First-principles data

Within MACE-MPA-0 (machine-learned potential), Sr3NbTi2O9 [P4/mmm, No. 123] is found to have a bulk modulus B of 172 GPa.
Within DFT-PBEsol, gamma-Si3N4 is found to have an atomic volume of 8 Å3/atom. In the lab, Si3N4 (P63/m) shows a volume of 10.39 Å³/atom (150 K, diffraction).